Simulation summary

Ga$_{4}$P$_{3}$As (space group P$\bar{4}$m2) by GGA-PBE -> V/N 21.9 Å³ per atom
beta-Zr by GGA-PBEsol -> mass per unit volume 6.950 g/cm³, mean nearest-neighbor separation 3.048 Å, cell parameter a 3.519 Å, shortest Zr nearest-neighbor distance 3.048 Å; vs observed: density = 6.44 g/cm³ (β, bcc, high-temperature phase), a = 3.617 Å (β)
Ta (space group Im-3m), -0.75% biaxial strain in the (001) plane by GGA-PBEsol -> basal-plane resistivity due to electron-phonon scattering at 300 K 12.10 μΩ cm, c-axis ρ$_{e}$-ph at 300 K 12.52 μΩ cm, electron-phonon coupling parameter 0.935, electron mean free path λ (300 K) 3.749 nm; vs observed: unstrained Ta (Im-3m): electron–phonon coupling constant = 0.7 (empirical, from tunnelling and Tc data); unstrained Ta (bcc, Im-3m): resistivity = 12.4 μΩ cm (291 K), resistivity = 12.4 μΩ cm (293 K)
B3 BeS, at a pressure of 9 GPa by PET-OMAD-S (machine-learned potential) -> isotropic average of the lattice thermal conductivity tensor at 300 K 314.9 W m⁻¹ K⁻¹, orientation-averaged phonon thermal conductivity at 300 K for isotopically pure material 368.3 W m⁻¹ K⁻¹
HfRuPdSi$_{2}$ (space group I$\bar{4}$m2), cell parameters taken from HfRuNiSi$_{2}$ by r²SCAN -> D(E) averaged from about 0.2 eV below to about 0.2 eV above E$_{F}$ 0.338 states/eV per atom, Drude ħω_p (rms average over x, y and z) 5.424 eV, in-plane Drude plasma frequency 4.632 eV, free-carrier plasma energy in the c direction 6.734 eV, mean ρ$_{0}$ × λ over crystal directions 11.85 10⁻¹⁶ Ω m², ρλ perpendicular to the c-axis 15.33 10⁻¹⁶ Ω m²
MoCoRhCu (space group I$\bar{4}$m2) by GGA-PBEsol -> compression modulus 260 GPa
MgCdS$_{2}$ (space group P$\bar{4}$m2), (001)-plane biaxial strain: +2% by PET-OMAD-S (machine-learned potential) -> V/N 23.8 Å³ per atom
CdHgS$_{2}$ (space group R3m) by PET-OMAD-S (machine-learned potential) -> V/N 25.0 Å³ per atom
hcp Zn (space group P6$_{3}$/mmc), at a pressure of 10 GPa by GGA-PBEsol -> relative change in volume ΔV/V$_{0}$ -9.764 %
AlGaF$_{6}$ (space group R$\bar{3}$) by revTPSS -> energy of mixing ΔE$_{mix}$ (reference states: AlF$_{3}$ and GaF$_{3}$, both in space group R$\bar{3}$c) 6.109 meV/atom
CaMg$_{2}$Sb$_{2}$ (space group P$\bar{3}$m1), (0001)-plane biaxial strain: -0.5% by mBJ -> electron effective mass 0.35 m_e
Sc2InN3 (space group I4/mmm) by DFT-LDA (remark: doubtful) -> electron effective mass 0.26 m_e
TiAlCu2 (space group P4mm) by MACE-MPA-0 (machine-learned potential) (remark: without LO-TO splitting) -> highest phonon wavenumber at q = 0 (without LO–TO splitting) 293 1/cm
Al$_{3}$Pb (space group Pm$\bar{3}$m) by PET-OMAD-S (machine-learned potential) -> V/N 20.4 Å³ per atom
CaIrSi$_{3}$ (space group I4mm) by GGA-PBEsol -> formation energy from the elements -0.68 eV per atom
NiAs-type PtSn (space group P6$_{3}$/mmc), at a pressure of 6 GPa by LAK -> D(E) averaged from about 0.2 eV below to about 0.2 eV above E$_{F}$ 0.331 states/eV per atom, Fermi-surface average of v$_{F}$ 10.56 10⁵ m/s
WMoBSi (space group P3m1) by r²SCAN -> V/N 13.0 Å³ per atom
3C-SiC (space group F$\bar{4}$3m), uniaxial strain ε = -2.4% along [110] by GGA-PBEsol -> mass per unit volume 3.258 g/cm³, mean nearest-neighbor separation 1.872 Å, distance from silicon to the closest atom in its first coordination shell 1.872 Å, distance from silicon to the furthest atom in its first coordination sphere 1.887 Å, average transverse strain 0.375 %; vs observed: unstrained SiC (cubic, F-43m): density = 3.2 g/cm³ (298 K)
D022 TaAl$_{3}$ by r²SCAN -> V/N 15.6 Å³ per atom; vs observed: volume = 15.75 Å³/atom (293 K, diffraction)
β-HgS (space group F$\bar{4}$3m), at a pressure of 1 GPa by GGA-PBEsol (remark: without LO-TO splitting) -> highest phonon wavenumber at q = 0 (without LO–TO splitting) 178 1/cm; vs observed: HgS (F-43m): highest zone-centre phonon = 177 cm⁻¹ (film, optical spectra)
Al$_{2}$Ge (space group I4/mcm) by GGA-PBEsol -> formation energy from the elements 0.09 eV per atom
BAlN$_{2}$ (space group R$\bar{3}$m) by GGA-PBE -> electron effective mass 0.46 m_e
Mg$_{3}$ZnTe$_{4}$ (space group P$\bar{4}$3m) by r2SCAN+D3(BJ) (remark: doubtful: it includes the strain energy of another functional's geometry) -> energy of mixing ΔE$_{mix}$ (reference states: ZnTe and MgTe, both in space group F$\bar{4}$3m) 14.15 meV/atom
Co2ZrSi2 (space group I4/mmm), at 5 GPa by GGA-PBEsol -> compression modulus 222 GPa